Calculated properties

- Rb2LiRhF6 in Fm-3m: MS1 average volume per atom 14.3 Å³ per atom
- Cd3MgS2Te2 in R3m: PBEsol average volume per atom 28.8 Å³ per atom
- Hf2ZrPt in P4/mmm: PBEsol average volume per atom 19.6 Å³ per atom
- Rb2HSeI in P2_1/m: r²SCAN average volume per atom 37.9 Å³ per atom
- La2AuSi3 in P-6m2: PBEsol average volume per atom 21.9 Å³ per atom
- In2AlNAs2 in P3m1: HSE06 average volume per atom 22.0 Å³ per atom
- Ru3Al2Si in P4/mmm: r²SCAN average volume per atom 12.9 Å³ per atom
- ordered Al0.5In0.5F2 in C2/c: PET-MAD-S 1.6 (machine-learned potential) average volume per atom 13.3 Å³ per atom
- AuCuIn2Te4 in I-42m: PET-OMat-S (machine-learned potential) average volume per atom 32.8 Å³ per atom
- AuCu2Zn in Pmmm: PET-MAD-S 1.6 (machine-learned potential) average volume per atom 13.6 Å³ per atom
- Cu3AsS4 in P-43m, +3% biaxial strain parallel to (111): HSE12 average volume per atom 19.2 Å³ per atom; vs experimental value: unstrained Cu3AsS4 (Pmn21): volume = 18.27 Å³/atom (diffraction)
- HfNbSi in Ima2: HSE06 average volume per atom 17.3 Å³ per atom
- zincblende PbTe: TM average volume per atom 47.2 Å³ per atom; vs experimental value: PbTe (Fm-3m): volume = 33.60 Å³/atom (diffraction)
- AgCuHgGeTe4 in I-4: PET-OMat-S (machine-learned potential) average volume per atom 31.3 Å³ per atom
- Cs2Rb2OBr2 in I4/mmm: mBEEF average volume per atom 40.3 Å³ per atom
- RbO4Cl in I-42m: MS2 average volume per atom 19.6 Å³ per atom; vs experimental value: RbO4Cl (Pnma): volume = 16.82 Å³/atom (diffraction)